Within DFT (PBE), NiSi2 (space group Fm-3m) (+2.4% uniaxial strain along [001]) (remark: without LO-TO splitting) is found to have a highest-frequency Γ mode without LO–TO splitting of 320 cm⁻¹.
Within DFT (PBEsol), thenardite (sodium sulfate) (remark: without LO-TO splitting) is found to have a highest-frequency Γ mode without LO–TO splitting of 1101 cm⁻¹. In the lab, it shows a highest zone-centre phonon of 1154 cm⁻¹ (thenardite, Raman spectroscopy).
Within DFT-LDA, monoclinic SbB3O6 (space group C2, monoclinic) (remark: without LO-TO splitting) is found to have a highest-frequency Γ mode without LO–TO splitting of 1484 cm⁻¹.
Within MACE-MPA-0 (machine-learned potential), orthorhombic GeTeO4 (space group Cmmm, orthorhombic) (remark: without LO-TO splitting) is found to have a highest-frequency Γ mode without LO–TO splitting of 617 cm⁻¹.
trigonal ordered CdSe0.5Te0.5 (space group P3m1, trigonal) (+3% biaxial strain in the (0001) plane, other dimensions held) was studied in bond-order (force field) (remark: without LO-TO splitting), where its highest-frequency Γ mode without LO–TO splitting equals 200 cm⁻¹.
orthorhombic CaMgAsBr (space group Pmm2, orthorhombic) was studied in DFT (PBE) (remark: without LO-TO splitting), where its highest-frequency Γ mode without LO–TO splitting equals 333 cm⁻¹.
YSc4N5 (space group Immm) was studied in PET-OMat-S (machine-learned potential) (remark: without LO-TO splitting), where its highest-frequency Γ mode without LO–TO splitting equals 623 cm⁻¹.
Li2NbAsO6 (space group R3) was studied in SevenNet-0 (machine-learned potential) (remark: without LO-TO splitting), where its highest-frequency Γ mode without LO–TO splitting equals 706 cm⁻¹.
trigonal AlMoN2 (space group P-3m1, trigonal) was studied in r2SCAN meta-GGA (remark: without LO-TO splitting), where its highest-frequency Γ mode without LO–TO splitting equals 739 cm⁻¹.
Within LAK, cubic chromium nitride (remark: not the ground state; without LO-TO splitting) is found to have a highest-frequency Γ mode without LO–TO splitting of 134 cm⁻¹. When CrN (Fm-3m) is measured, the highest zone-centre phonon is 403 cm⁻¹ (film, 300 K, far-infrared ellipsometry).
Within PET-OMat-S (machine-learned potential), trigonal SnSi2Ge3 (space group P3m1, trigonal) (remark: without LO-TO splitting) is found to have a highest-frequency Γ mode without LO–TO splitting of 373 cm⁻¹.
open-framework silicon (Si24) was studied in SCC-DFTB (tight binding) (remark: without LO-TO splitting), where its highest-frequency Γ mode without LO–TO splitting equals 523 cm⁻¹. As measured, Si (Fd-3m) has a highest zone-centre phonon of 520 cm⁻¹ (Raman scattering).
CaSrSn2O6 (space group P4/mmm) was studied in DFT-LDA (remark: without LO-TO splitting), where its highest-frequency Γ mode without LO–TO splitting equals 817 cm⁻¹.
orthorhombic HfNb3O8 (space group Pmm2, orthorhombic) was studied in CHGNet 0.3.0 (machine-learned potential) (remark: without LO-TO splitting), where its highest-frequency Γ mode without LO–TO splitting equals 597 cm⁻¹.
Within PET-OMat-S (machine-learned potential), orthorhombic SrCu2O3 (space group Cmmm, orthorhombic) (at 4.5 GPa) (remark: without LO-TO splitting) is found to have a highest-frequency Γ mode without LO–TO splitting of 594 cm⁻¹.
orthorhombic Fe2CuNi5 (space group Pmmm, orthorhombic) was studied in SevenNet-0 (machine-learned potential) (remark: without LO-TO splitting), where its highest-frequency Γ mode without LO–TO splitting equals 277 cm⁻¹.
Within DFT (PBEsol), cubic tin carbide (SnC) (space group Fm-3m, cubic) (remark: without LO-TO splitting) is found to have a highest-frequency Γ mode without LO–TO splitting of 261 cm⁻¹.
hexagonal AlBNAs (space group P-6m2, hexagonal) (at 1.5 GPa) was studied in PBE+D3 (remark: without LO-TO splitting), where its highest-frequency Γ mode without LO–TO splitting equals 963 cm⁻¹.
Within DFT (PBE), tetragonal ordered Sr0.5Ca0.5TiO3 (space group I-42m, tetragonal) (remark: without LO-TO splitting) is found to have a highest-frequency Γ mode without LO–TO splitting of 794 cm⁻¹.
orthorhombic In2GaNAs2 (space group Imm2, orthorhombic) was studied in PET-OMat-S (machine-learned potential) (remark: without LO-TO splitting), where its highest-frequency Γ mode without LO–TO splitting equals 471 cm⁻¹.
monoclinic Hg3S2Se (space group C2, monoclinic) was studied in PBE+D3(BJ) (remark: without LO-TO splitting), where its highest-frequency Γ mode without LO–TO splitting equals 318 cm⁻¹.
Within SevenNet-l3i5 (machine-learned potential), Li2MnO2 (space group P-3m1) (+1.5% uniaxial strain along [0001]) (remark: without LO-TO splitting) is found to have a highest-frequency Γ mode without LO–TO splitting of 542 cm⁻¹.
Within non-SCC DFTB (tight binding), tetragonal silica (SiO2) (space group I4_1/amd, tetragonal) (-0.8% uniaxial strain along [100]) (remark: without LO-TO splitting) is found to have a highest-frequency Γ mode without LO–TO splitting of 1060 cm⁻¹. In experiments on unstrained SiO2 (rutile (stishovite), P42/mnm), the highest zone-centre phonon is 967 cm⁻¹ (Raman scattering).
Within Stillinger-Weber (force field), trigonal ordered Cd0.25Hg0.75S0.5Se0.5 (space group P3m1, trigonal) (remark: without LO-TO splitting) is found to have a highest-frequency Γ mode without LO–TO splitting of 357 cm⁻¹.
Within DFT-LDA, hexagonal zirconium nitride (ZrN) (space group P6_3/mmc, hexagonal) (remark: without LO-TO splitting) is found to have a highest-frequency Γ mode without LO–TO splitting of 473 cm⁻¹.
Within DFT (PBE), zinc-blende aluminum antimonide (-2.4% biaxial strain in the (001) plane) (remark: without LO-TO splitting) is found to have a highest-frequency Γ mode without LO–TO splitting of 316 cm⁻¹. As measured, unstrained AlSb (F-43m) has a highest zone-centre phonon of 319 cm⁻¹ (infrared reststrahlen reflectivity).
cubic Cs2FBr (space group Fm-3m, cubic) was studied in WC (remark: without LO-TO splitting), where its highest-frequency Γ mode without LO–TO splitting equals 115 cm⁻¹.
SiGe7 (space group P-43m) (-1% biaxial strain in the (110) plane) was studied in MACE-MPA-0 (machine-learned potential) (remark: without LO-TO splitting), where its highest-frequency Γ mode without LO–TO splitting equals 353 cm⁻¹.
Within EAM (force field), hcp Ag (space group P63/mmc) (+2.4% biaxial strain in the (10-10) plane) (remark: without LO-TO splitting) is found to have a highest-frequency Γ mode without LO–TO splitting of 150 cm⁻¹.
wurtzite zinc selenide was studied in Stillinger-Weber (force field) (remark: without LO-TO splitting), where its highest-frequency Γ mode without LO–TO splitting equals 338 cm⁻¹. Measurements on ZnSe (zincblende, F-43m) find a highest zone-centre phonon of 207 cm⁻¹ (Raman scattering).
Within MACE-MPA-0+D3(BJ) (machine-learned potential), Cd2AsBr (space group P3m1) (+0.5% biaxial strain in the (0001) plane) (remark: without LO-TO splitting) is found to have a highest-frequency Γ mode without LO–TO splitting of 209 cm⁻¹.
Within PET-OMAD-S (machine-learned potential), trigonal Ga2ScB3As6 (space group P3m1, trigonal) (remark: without LO-TO splitting) is found to have a highest-frequency Γ mode without LO–TO splitting of 654 cm⁻¹.